1. tungsten iron silicide WFe3Si2 (space group P4/mmm), uniaxial strain ε = -0.75% along [100]: HSE12 density of electronic states g(E) within roughly 0.2 eV on either side of the Fermi level 0.235 states/eV per atom, E_strain 0.815 meV atom⁻¹, uniaxial stress σ (positive in tension) -3.602 GPa
2. CuSnBi (space group P63mc): PBEsol computed energy band gap 0.0 eV
3. Mg3ZnO4 (space group P-6m2), +1% uniaxial strain along [11-20]: rigid-ion Morse (force field) atomic volume 11 Å³/atom
4. Ni3In (space group P63/mmc), -2.4% uniaxial strain along [1-100], other dimensions held: HISS magnetization M 0.6 Bohr magnetons per atom
5. VPd2 intermetallic (space group Immm): mBEEF atomic volume 14 Å³/atom [measured: volume 14.18 Å³/atom (diffraction)]
6. Gd2 Ge1 Ni2 Si1 (space group P-6m2): PBEsol+U magnetization M 2.5 Bohr magnetons per atom
7. Bi1 Ga3 Se1 Te5 (space group Cm): rVV10 computed energy band gap 0.0 eV
8. magnesium tin oxide MgSn2O5 (space group Cmcm): HISS computed energy band gap 4.6 eV
9. Al6 As4 Ga1 N3 (space group C2/m): HSE06 computed energy band gap 0.0 eV
10. PdAuIn4 intermetallic (space group P4/mmm): PBEsol lowest optical phonon frequency at Γ (imaginary shown as negative) 68.31 cm-1
11. Fe5Co (space group P-62m): MACE-MPA-0 (machine-learned potential) atomic volume 12 Å³/atom
12. magnesium cadmium mercury selenide Mg2CdHgSe4 (space group I-4): AM05 directionally averaged hole effective mass (harmonic mean) 0.320 m0, G_VRH 13.96 GPa, polycrystalline Young's modulus (Hill) 38.33 GPa, maximum phonon frequency at Γ (simulation cell) 295.4 cm-1, E_mix (ref. MgHgSe2 and MgCdSe2, both I-42d) -0.035 meV atom⁻¹, Poisson's ratio (Hill) 0.373